Within rev-vdW-DF2, 3R-TaS2 (under biaxial strain of +2% in the (0001) plane, other dimensions fixed) is found to have an electronic density of states near the Fermi level (within about 0.2 eV) of 0.831 states/eV per atom, an average Fermi velocity of 2.469 10⁵ m/s, a ΔE vs. the undeformed cell of 13.07 meV per atom and a half-trace of the in-plane stress tensor (compression negative) of 5.190 GPa.
MgHfPt2 (Fm-3m) was studied in LDA, where its formation energy from the elements equals -1.0 eV/atom.
Within PET-OMAD-S (machine-learned potential), CdZnSeTe (I2_12_12_1) (P = 8 GPa) (remark: without LO-TO splitting) is found to have a highest-frequency Γ mode without LO–TO splitting of 260 1/cm.
Within HISS+SOC, IrPdO2 (R-3m) is found to have an electronic density of states near the Fermi level (within about 0.2 eV) of 0.091 states/eV per atom.
white tin (Sn) (+0.8% (100) biaxial strain) was studied in HSE06, where its frequency of the lowest Γ-point optical mode (negative values denote imaginary frequencies) equals 47.33 1/cm.
Within SOGGA11, SrSnF6 (R-3) (remark: doubtful) is found to have a relative permittivity εr (electronic contribution, averaged over directions) of 1.940, a n∞ (orientational average) of 1.393 and an optical anisotropy Δn (ne − no) of 0.044.
Within N12-SX, PCl3 (P6_3) is found to have a calculated bandgap of 5.4 eV.
Within PBEsol, Co2HfV (P4/mmm) is found to have a cell volume per atom of 13 Å³/atom.
Be2Zn3CdSeS3Te2 (P1) was studied in r²SCAN, where its highest zone-center phonon frequency of the computed cell equals 514.8 1/cm and its E_mix (ref. Be2Zn3CdSe4Te2 and Be2Zn3CdS4Te2, both P1) equals 9.901 meV per atom.
Within HSE06, InSnCu4 (F-43m) (constrained to the InNbCu4 lattice) is found to have an electronic density of states near the Fermi level (within about 0.2 eV) of 0.191 states/eV per atom.
Within r²SCAN, MnCoSi4 (P4/mmm) (remark: without LO-TO splitting) is found to have a highest-frequency Γ mode without LO–TO splitting of 525 1/cm.
Within PBEsol, In7NP6 (I-4m2) is found to have a formation energy from the elements of -0.1 eV/atom.
Within r²SCAN, V4CrFe (P4/mmm) (under biaxial strain of +2% in the (001) plane, other dimensions fixed) is found to have an electronic density of states near the Fermi level (within about 0.2 eV) of 0.687 states/eV per atom, a ΔE vs. the undeformed cell of 16.27 meV per atom and a half-trace of the in-plane stress tensor (compression negative) of 10.08 GPa.
Within PBEsol, Zn2BiS (R-3m) (remark: without LO-TO splitting) is found to have a highest-frequency Γ mode without LO–TO splitting of 173 1/cm.
Cu3Au-type TiIr3 was studied in r²SCAN, where its a equals 3.851 angstrom, its volumetric mass density equals 18.16 g cm⁻³ and its mean nearest-neighbour (NN) spacing equals 2.723 angstrom. Experimentally, TiIr3 (Pm-3m) has a = 3.858 Å (diffraction).
YCu2In (Fm-3m) (on the lattice of HfCu2In) was studied in PBEsol, where its electronic density of states near the Fermi level (within about 0.2 eV) equals 0.302 states/eV per atom, its average Fermi velocity equals 6.931 10⁵ m/s, its unscreened plasma energy averaged over polarisation directions equals 5.037 eV and its direction-averaged ρλ equals 14.06 10⁻¹⁶ Ω m².